First-principles data

When GeO4Si (No. 65) is calculated with GW (G0W0@PBE), the calculated energy band gap is 5.6 eV.
When scandium indium nitride (Sc2InN3) (No. 123) (uniaxially strained by +4.5% along [001], zero transverse strain) is calculated with DFT-PBE, the calculated energy band gap is 0.3 eV.
We ran SCAN on zirconium tungsten telluride (ZrWTe8) (No. 89) (biaxial ε∥ = +3.6%, (001) plane) and found that its calculated energy band gap is 0.0 eV.
We ran DFT-PBEsol on scandium aluminate (ScAlO3) (No. 155) (under 8 GPa) and found that its calculated energy band gap is 4.4 eV.
We ran DFT-PBEsol on Zn4SSeTe2 (P-42m) and found that its calculated energy band gap is 0.9 eV.
We ran DFT-PBE on HfSe8Si2Zr (No. 21) and found that its calculated energy band gap is 0.5 eV.
We ran DFT (r2SCAN) on rock-salt YN (Fm-3m) and found that its calculated energy band gap is 0.6 eV. When it is measured, the band gap is 1.5 eV.
When Si2Sb2O (Cmc21) is calculated with HSE06@PBE (remark: doubtful: the step to a band edge, which was taken from another method's bands, may not hold here), the calculated energy band gap is 0.5 eV.
We ran GW (G0W0@PBE) on lithium silver chloride (LiAgCl2) (No. 123) and found that its calculated energy band gap is 2.8 eV.
When Cd6HgSeTe6 (No. 8) is calculated with DFT-PBE, the calculated energy band gap is 0.3 eV.
When O6Sb2W (No. 41) is calculated with HSE06@PBE, the calculated energy band gap is 2.3 eV. When O6Sb2W (P-1) is measured, the band gap is 2.38 eV (nanostructure, UV-vis absorption edge of a suspension).
When HfMo5CN5 (P3m1) (-1.5% biaxial strain in the (11-20) plane) is calculated with DFT-PBE, the calculated energy band gap is 0.0 eV.
We ran DFT-PBEsol on FS3ScZn2 (No. 187) and found that its calculated energy band gap is 1.6 eV.
We ran PBE0 on C15 Au2Pb (biaxial ε∥ = -2%, (001) plane) and found that its calculated energy band gap is 0.0 eV. Experimentally, unstrained Au2Pb (Fd-3m) has a band gap of 0 eV (a metal, no gap).
We ran DFT-PBE on Ga2Al2SiO8 (C2/m) (-1.6% biaxial strain in the (001) plane) and found that its calculated energy band gap is 3.3 eV.
When the Zn-Al compound ZnAl2 (No. 139) (under 4 GPa) is calculated with DFT-PBE, the calculated energy band gap is 0.0 eV.
When barium strontium zirconium oxide (BaSrZr2O6) (No. 123) (under 4.5 GPa) is calculated with hybrid DFT (HSE06), the calculated energy band gap is 4.8 eV.
We ran PBE0@PBE on Br5ClCs2Pb2 (No. 42) (biaxial ε∥ = -2.4%, (010) plane) and found that its calculated energy band gap is 2.9 eV.
When lanthanum silver cobalt germanide (LaAgCoGe2) (No. 119) is calculated with DFT-PBEsol, the calculated energy band gap is 0.0 eV.
We ran MS2 on Cd2SSe (No. 115) and found that its calculated energy band gap is 1.0 eV.
We ran DFT-PBEsol on AsB3P2 (No. 119) (-1% [100] uniaxial strain) and found that its calculated energy band gap is 0.9 eV.
We ran revPBE on hafnium zirconium silicide (HfZr3Si4) (No. 6) (applied [100]–[010] shear of +3.6%) and found that its calculated energy band gap is 0.0 eV.
When vanadium niobium selenide (VNbSe4) (No. 65) (biaxial ε∥ = -1%, (001) plane) is calculated with DFT-PBEsol, the calculated energy band gap is 0.0 eV.
When GeMg2O6Ti (No. 146) is calculated with hybrid DFT (HSE06), the calculated energy band gap is 4.8 eV.
We ran DFT (r2SCAN) on hafnium platinum silicide (HfPtSi2) (No. 31) (biaxial ε∥ = +3%, (100) plane) and found that its calculated energy band gap is 0.0 eV.
We ran DFT (r2SCAN) on a two-dimensional crystal of HSi3 (+1% in-plane biaxial strain) and found that its calculated energy band gap is 1.1 eV.
We ran DFT (LDA) on HfSSe (No. 164) (remark: doubtful: the gap is so narrow that the bands may be crossed or inverted) and found that its calculated energy band gap is 0.1 eV.
We ran DFT (LDA) on Bi2SbTe3 (No. 156) (biaxial ε∥ = -1%, (0001) plane) (remark: doubtful: the k-points may have missed a band edge, or a crossing of bands) and found that its calculated energy band gap is 0.2 eV.
We ran HSE06@PBE on Ga3In3S2Se4 (No. 8) (uniaxially strained by -3% along [100], zero transverse strain) and found that its calculated energy band gap is 1.3 eV.
When H6LaO6Y (No. 174) (biaxial ε∥ = -2.4%, (0001) plane) is calculated with HSE06@PBE, the calculated energy band gap is 5.6 eV.
When hafnium silicate (HfSiO4) (No. 187) (biaxial ε∥ = -1%, (10-10) plane) is calculated with HSEsol, the calculated energy band gap is 6.4 eV. Experimentally, unstrained HfSiO4 (amorphous) has a band gap of 6.0 eV.
We ran r2SCAN0 on B3InN2P2 (No. 25) and found that its calculated energy band gap is 2.1 eV.